Computed values

Measurements on Sb2WO6 (P-1) find a band gap of 2.42 eV (nanostructure, UV-vis absorption edge of a suspension). At the PBEsol level, orthorhombic Sb2WO6 [Aea2, No. 41] ((001) plane strained biaxially by -2%) (remark: doubtful: the k-points may have missed a band edge, or a crossing of bands) shows a calculated lowest direct band-gap energy E_dir of 1.232 eV. At the HSE06@PBE level, tetragonal lithium lanthanum tungsten sulfide (LiLaW2S8) [I-4, No. 82] shows a calculated lowest direct band-gap energy E_dir of 1.821 eV. According to PBE, CoSi [Pnma] has a N(EF) of 0.624 states/eV per atom. At the GW (G₀W₀@PBEsol) level, NaCuS [P4/nmm] shows a calculated band gap of 0.93 eV. According to PBEsol, trigonal AlBN2 [P3m1, No. 156] ((0001) plane strained biaxially by +1.5%) (remark: without LO-TO splitting) has a highest-frequency Γ mode without LO–TO splitting of 1016 cm⁻¹. According to AM05, orthorhombic vanadium tin oxide (VSnO4) [Cmmm, No. 65] (+2.4% [100]/[001] shear strain) has an electronic DOS in a window of about ±0.2 eV centered on the Fermi energy of 0.387 states/eV per atom, a spin polarisation near the Fermi level of 99.78 %, a maximum local spin moment of 0.999 μB, a strain-induced change in total energy of 2.596 meV per atom and a stress in shear of 3.109 GPa. At the PBEsol level, kagome LuMn6Sn6 (opposite spins on successive (10-11) layers) shows a magnetic moment of 0.00 Bohr magnetons per atom. According to PBEsol, Ba2ZrFeO6 [Fm-3m] has an electronic DOS in a window of about ±0.2 eV centered on the Fermi energy of 0.395 states/eV per atom, a spin polarisation near the Fermi level of -95.71 % and a maximum local spin moment of 1.630 μB. As measured, ZnS (P63mc) has a band gap of 3.85 eV (4H). At the HSE06@PBE level, 4H-ZnS [P63mc] shows a calculated band gap of 3.35 eV. At the PBEsol level, V2InC [P63/mmc] shows an average volume per atom of 12.9 Å³/atom. According to PBE+D3(BJ), monoclinic hafnium trisulphide (HfS3) [P21/m, No. 11] has an average volume per atom of 19.8 Å³/atom. According to PBEsol, rhombohedral Ba2BiTaO6 (remark: doubtful) has a harmonic mean of the directional hole effective masses of 0.403 mₑ.